When Re2WMoTe8 in Pm (at 1.5 gigapascals) is calculated with PBE+D3(BJ), the volume is 23.7 Å3/atom.

In the lab, HfN (Fm-3m) shows a volume of 11.53 Å³/atom (diffraction). When rock-salt HfN in Fm-3m is calculated with DFT-PBE, the volume is 11.8 Å3/atom.

We ran DFT-PBE on NbCu in R-3m and found that its volume is 15.4 Å3/atom.

When Al2SbBi in R3m is calculated with DFT (r2SCAN), the volume is 31.0 Å3/atom.